First-principles data

HISS gives YIn$_{4}$N$_{5}$ (space group I$\bar{4}$m2) a mean atomic volume of 15.7 Å³ per atom. SevenNet-0 (machine-learned potential) gives InAl3N3As (space group Pm) a mean atomic volume of 14.4 Å³ per atom. HSE06 predicts that BiTeO (space group I4/mmm) has a mean atomic volume of 23.5 Å³ per atom. B1WC predicts that AgGaTe$_{2}$ (space group I$\bar{4}$2d) has a mean atomic volume of 29.6 Å³ per atom. Experimentally, AgGaTe2 (I-42d) has a volume of 29.51 Å³/atom (diffraction). HISS predicts that rutile TiO$_{2}$ (space group P4$_{2}$/mnm) has a mean atomic volume of 10.2 Å³ per atom. Experiment gives TiO2 (P42/mnm) a volume of 10.41 Å³/atom (diffraction). OFR2 gives MgCdZnTe$_{3}$ (space group Imm2) a mean atomic volume of 31.5 Å³ per atom. PBEsol gives cristobalite-type BAsO$_{4}$ (+2.4% biaxial strain in the (110) plane) a mean atomic volume of 12.0 Å³ per atom. Measurements on unstrained BAsO4 (I-4) find a volume of 11.26 Å³/atom (diffraction). PBEsol gives Ca$_{2}$HfTaSb$_{4}$ (space group P2/m) a mean atomic volume of 26.0 Å³ per atom. rVV10 predicts that Hf$_{2}$VS$_{2}$Se$_{3}$Te (space group Cm) has a mean atomic volume of 24.1 Å³ per atom. rVV10 predicts that LaFBr$_{2}$ (space group P6$_{3}$/mmc) (-1.5% uniaxial strain along [11-20]) has a mean atomic volume of 26.8 Å³ per atom. MS0 predicts that TiCoAl$_{2}$ (space group Cmmm) has a mean atomic volume of 13.6 Å³ per atom. PBEsol gives Ag2SnGeBr6 (space group R3) a mean atomic volume of 28.8 Å³ per atom. SevenNet-l3i5 (machine-learned potential) gives Mn$_{2}$SiSnY (space group #63) a mean atomic volume of 17.9 Å³ per atom. r2SCAN predicts that InGaAl2AsPSb2 (space group P1) has a mean atomic volume of 26.6 Å³ per atom. LDA predicts that ScCu$_{4}$In (space group F$\bar{4}$3m) has a mean atomic volume of 13.6 Å³ per atom. HSE06 predicts that VMo$_{3}$Cu$_{4}$Al$_{4}$ (space group I4mm) (at 8 GPa) has a mean atomic volume of 13.3 Å³ per atom. PBEsol gives Sc$_{3}$Ir$_{2}$Cu (space group P4/mmm) a mean atomic volume of 16.4 Å³ per atom. rev-vdW-DF2 predicts that NbRu$_{2}$Ge (space group Fm$\bar{3}$m) has a mean atomic volume of 15.0 Å³ per atom. LAK gives TaIrRhZn (space group I-4m2) a mean atomic volume of 15.2 Å³ per atom. PBEsol predicts that CoAuIn3 (space group P3m1) (at 9 GPa) has a mean atomic volume of 17.9 Å³ per atom. PET-OMAD-S (machine-learned potential) gives InAl3As2Sb2 (space group R3m) (at 1.5 GPa) a mean atomic volume of 26.6 Å³ per atom. SOGGA predicts that AlB$_{2}$N$_{3}$ (space group I$\bar{4}$m2) (-0.5% biaxial strain in the (001) plane) has a mean atomic volume of 7.2 Å³ per atom. r2SCAN predicts that TiV$_{3}$C$_{4}$ (space group Pmm2) has a mean atomic volume of 11.7 Å³ per atom. r2SCAN gives Zr$_{2}$Pt$_{2}$GeC (space group R3m) a mean atomic volume of 18.1 Å³ per atom. PBEsol gives Ir$_{2}$C (space group Pnnm) a mean atomic volume of 11.9 Å³ per atom. r2SCAN predicts that BaAuP (space group P6$_{3}$/mmc) has a mean atomic volume of 25.8 Å³ per atom. MS1 predicts that Ba$_{2}$CuZn (space group R3m) has a mean atomic volume of 38.2 Å³ per atom. LDA gives ZnAsP (space group I2$_{1}$2$_{1}$2$_{1}$) a mean atomic volume of 18.9 Å³ per atom. HSE12 predicts that CV$_{2}$ (space group P$\bar{3}$m1) (+3% uniaxial strain along [0001]) has a mean atomic volume of 10.6 Å³ per atom. In the lab, unstrained CV2 (Pbcn) shows a volume of 10.99 Å³/atom (diffraction). PBEsol gives NbPtSi (space group P63mc) a mean atomic volume of 15.2 Å³ per atom. Experiment gives NbPtSi (Pnma) a volume of 15.00 Å³/atom (diffraction). N12 gives MgCu$_{2}$SnSe$_{3}$Te (space group Cm) a mean atomic volume of 25.1 Å³ per atom. OFR2 predicts that CaAg2Ge2 (space group I4/mmm) (+2% uniaxial strain along [110]) has a mean atomic volume of 20.0 Å³ per atom. Measurements on unstrained CaAg2Ge2 (I4/mmm) find a volume of 20.49 Å³/atom (diffraction).